DFT results

Ti$_{4}$TaC$_{2}$N$_{3}$ (R3m) by PET-MAD-S 1.6 (machine-learned potential) -> c$_{44}$ 189.0 GPa, Poisson's ratio (Hill) 0.239, longitudinal wave speed c$_{L}$ in a polycrystal 8.020 km s⁻¹, aggregate shear-wave velocity V$_{S}$ 4.694 km s⁻¹, θ$_{D}$ from elastic constants 718.7 K
HfSi$_{5}$C$_{6}$ (P3m1) by SevenNet-0 (machine-learned potential) -> c$_{44}$ 44.58 GPa, Poisson's ratio (Hill) 0.329
EuSiSb2 (P3m1) by MACE-MPA-0 (machine-learned potential) -> c$_{44}$ 1.15 GPa, Poisson's ratio (Hill) 0.432
RuCoPtSi6 (P3m1) by PET-OMat-S (machine-learned potential) -> c$_{44}$ 49.35 GPa
Cs2FBr (P4/mmm) by PET-MAD-S 1.6 (machine-learned potential) -> c$_{44}$ 4.45 GPa
Mg5S2Se2Te (I-4m2) by PET-OMat-S (machine-learned potential) -> c$_{44}$ 21.46 GPa, Poisson's ratio (Hill) 0.347, longitudinal wave speed c$_{L}$ in a polycrystal 4.736 km s⁻¹, aggregate shear-wave velocity V$_{S}$ 2.295 km s⁻¹, θ$_{D}$ from elastic constants 257.0 K
ordered Cd$_{0.5}$Zn$_{0.5}$O (P3m1) by MACE-MPA-0 (machine-learned potential) -> c$_{44}$ 18.49 GPa, Poisson's ratio (Hill) 0.389, longitudinal wave speed c$_{L}$ in a polycrystal 4.850 km s⁻¹, aggregate shear-wave velocity V$_{S}$ 2.066 km s⁻¹, θ$_{D}$ from elastic constants 284.5 K
LaCoMnSi$_{2}$ (I$\bar{4}$m2) by SevenNet-0 (machine-learned potential) -> c$_{44}$ 47.50 GPa
In2PAs (P3m1) by PET-MAD-S 1.6 (machine-learned potential) -> c$_{44}$ 22.98 GPa, Poisson's ratio (Hill) 0.301, empirically estimated Vickers hardness 4.184 GPa, longitudinal wave speed c$_{L}$ in a polycrystal 4.349 km s⁻¹, aggregate shear-wave velocity V$_{S}$ 2.319 km s⁻¹, θ$_{D}$ from elastic constants 257.0 K
ordered Ga$_{0.5}$Al$_{0.5}$N (R$\bar{3}$m) by PET-OMat-S (machine-learned potential) -> c$_{44}$ 127.1 GPa, Poisson's ratio (Hill) 0.207, longitudinal wave speed c$_{L}$ in a polycrystal 8.587 km s⁻¹, aggregate shear-wave velocity V$_{S}$ 5.217 km s⁻¹, θ$_{D}$ from elastic constants 822.8 K
Sc$_{3}$In$_{3}$GaN$_{7}$ (R3m) by PET-OMAD-S (machine-learned potential) -> c$_{44}$ 102.6 GPa, Poisson's ratio (Hill) 0.255, longitudinal wave speed c$_{L}$ in a polycrystal 7.123 km s⁻¹, aggregate shear-wave velocity V$_{S}$ 4.088 km s⁻¹, θ$_{D}$ from elastic constants 598.7 K
PtSn (Pm$\bar{3}$m), on the lattice of CoSn by LDA -> c$_{44}$ 118.6 GPa, Poisson's ratio (Hill) 0.442
FeIr$_{3}$Ni$_{2}$Si$_{3}$ (P3m1) by MACE-MPA-0 (machine-learned potential) -> c$_{44}$ 29.33 GPa, Poisson's ratio (Hill) 0.410, longitudinal wave speed c$_{L}$ in a polycrystal 4.806 km s⁻¹, aggregate shear-wave velocity V$_{S}$ 1.879 km s⁻¹, θ$_{D}$ from elastic constants 262.9 K
ordered Mg$_{0.2}$Hg$_{0.8}$S (I$\bar{4}$m2) by PBEsol -> c$_{44}$ 24.35 GPa, Poisson's ratio (Hill) 0.376, longitudinal wave speed c$_{L}$ in a polycrystal 3.501 km s⁻¹, aggregate shear-wave velocity V$_{S}$ 1.559 km s⁻¹, θ$_{D}$ from elastic constants 179.4 K
face-centered cubic Pd by PBE -> c$_{44}$ 63.31 GPa, Poisson's ratio (Hill) 0.383, longitudinal wave speed c$_{L}$ in a polycrystal 4.432 km s⁻¹, aggregate shear-wave velocity V$_{S}$ 1.933 km s⁻¹, θ$_{D}$ from elastic constants 261.7 K; vs lab value: C44 = 71.73 GPa (cubic, single crystal, 300 K), Poisson's ratio = 0.39 (polycrystal, 295 K), longitudinal speed of sound = 4.599 km/s (298 K, quasi-isotropic), transverse speed of sound = 1900 m/s (fcc), Debye temperature = 275 K (from elastic constants, elastic constants extrapolated to 0 K)
GaBP2 (P3m1) by PET-OMAD-S (machine-learned potential) -> c$_{44}$ 54.21 GPa, Poisson's ratio (Hill) 0.250, empirically estimated Vickers hardness 9.924 GPa, longitudinal wave speed c$_{L}$ in a polycrystal 7.186 km s⁻¹, aggregate shear-wave velocity V$_{S}$ 4.151 km s⁻¹, θ$_{D}$ from elastic constants 550.2 K
NbNi2Zn (P4/mmm) by PET-OMat-S (machine-learned potential) -> c$_{44}$ 107.8 GPa, Poisson's ratio (Hill) 0.314, longitudinal wave speed c$_{L}$ in a polycrystal 5.488 km s⁻¹, aggregate shear-wave velocity V$_{S}$ 2.859 km s⁻¹, θ$_{D}$ from elastic constants 402.8 K
α-W by PBE -> c$_{44}$ 143.2 GPa, Poisson's ratio (Hill) 0.290, longitudinal wave speed c$_{L}$ in a polycrystal 5.162 km s⁻¹, aggregate shear-wave velocity V$_{S}$ 2.807 km s⁻¹, θ$_{D}$ from elastic constants 368.7 K; vs lab value: C44 = 160.72 GPa (bcc, single crystal, 300 K, adiabatic), Poisson's ratio = 0.28 (bulk), longitudinal speed of sound = 5410 m/s, or 5.41 km/s, transverse speed of sound = 2.9 km/s, Debye temperature = 315 K (average value)
CsCl-type PdIn by r2SCAN -> c$_{44}$ 55.81 GPa, melting point 1165 K, Poisson's ratio (Hill) 0.383, longitudinal wave speed c$_{L}$ in a polycrystal 4.117 km s⁻¹, aggregate shear-wave velocity V$_{S}$ 1.790 km s⁻¹, θ$_{D}$ from elastic constants 231.8 K; vs lab value: melting point = 1285 °C (CsCl type)
ordered InSe$_{0.25}$S$_{0.75}$ (P3m1) by PET-MAD-S 1.6+D3(BJ) (machine-learned potential) -> c$_{44}$ 10.05 GPa, Poisson's ratio (Hill) 0.281
CuCo$_{3}$ (R$\bar{3}$m) by EAM (force field) -> c$_{44}$ 51.40 GPa, Poisson's ratio (Hill) 0.328
Mo (Im$\bar{3}$m) by PBE -> c$_{44}$ 98.75 GPa; vs lab value: C44 = 110 GPa (single crystal, 293 K, ultrasonic)
CuZn5O6 (P3m1) by SevenNet-0 (machine-learned potential) -> c$_{44}$ 29.62 GPa
HfCrAlC (P63mc) by PET-OMat-S (machine-learned potential) -> c$_{44}$ 118.9 GPa, Poisson's ratio (Hill) 0.205, longitudinal wave speed c$_{L}$ in a polycrystal 5.913 km s⁻¹, aggregate shear-wave velocity V$_{S}$ 3.603 km s⁻¹, θ$_{D}$ from elastic constants 492.9 K
MnRh$_{6}$Co (P$\bar{6}$m2) by MACE-MPA-0 (machine-learned potential) -> c$_{44}$ 74.15 GPa, Poisson's ratio (Hill) 0.297, longitudinal wave speed c$_{L}$ in a polycrystal 5.596 km s⁻¹, aggregate shear-wave velocity V$_{S}$ 3.005 km s⁻¹, θ$_{D}$ from elastic constants 417.5 K
WFePtNi (P4mm) by PET-OMat-S (machine-learned potential) -> c$_{44}$ 132.3 GPa, Poisson's ratio (Hill) 0.306, longitudinal wave speed c$_{L}$ in a polycrystal 4.832 km s⁻¹, aggregate shear-wave velocity V$_{S}$ 2.552 km s⁻¹, θ$_{D}$ from elastic constants 355.3 K
LuTeF (R$\bar{3}$m) by SevenNet-l3i5 (machine-learned potential) -> c$_{44}$ 15.33 GPa, Poisson's ratio (Hill) 0.329, longitudinal wave speed c$_{L}$ in a polycrystal 3.374 km s⁻¹, aggregate shear-wave velocity V$_{S}$ 1.702 km s⁻¹, θ$_{D}$ from elastic constants 198.3 K
Sc$_{2}$CaHfO$_{6}$ (R3) by SevenNet-l3i5 (machine-learned potential) -> c$_{44}$ 65.64 GPa, Poisson's ratio (Hill) 0.303, longitudinal wave speed c$_{L}$ in a polycrystal 6.752 km s⁻¹, aggregate shear-wave velocity V$_{S}$ 3.588 km s⁻¹, θ$_{D}$ from elastic constants 511.1 K
GaBNP (P3m1) by MACE-MPA-0 (machine-learned potential) -> c$_{44}$ 44.96 GPa, Poisson's ratio (Hill) 0.258, empirically estimated Vickers hardness 9.024 GPa, longitudinal wave speed c$_{L}$ in a polycrystal 6.540 km s⁻¹, aggregate shear-wave velocity V$_{S}$ 3.736 km s⁻¹, θ$_{D}$ from elastic constants 537.3 K
WNbAl$_{10}$ (P312) by PET-OMat-S (machine-learned potential) -> c$_{44}$ 106.2 GPa
ScNbO$_{2}$ (R$\bar{3}$m) by MACE-MPA-0 (machine-learned potential) -> c$_{44}$ 112.7 GPa, Poisson's ratio (Hill) 0.341, longitudinal wave speed c$_{L}$ in a polycrystal 7.989 km s⁻¹, aggregate shear-wave velocity V$_{S}$ 3.921 km s⁻¹, θ$_{D}$ from elastic constants 584.0 K
HgZn$_{3}$Se$_{2}$Te$_{2}$ (P3m1) by PET-OMAD-S (machine-learned potential) -> c$_{44}$ 12.04 GPa, Poisson's ratio (Hill) 0.360, longitudinal wave speed c$_{L}$ in a polycrystal 3.358 km s⁻¹, aggregate shear-wave velocity V$_{S}$ 1.569 km s⁻¹, θ$_{D}$ from elastic constants 176.0 K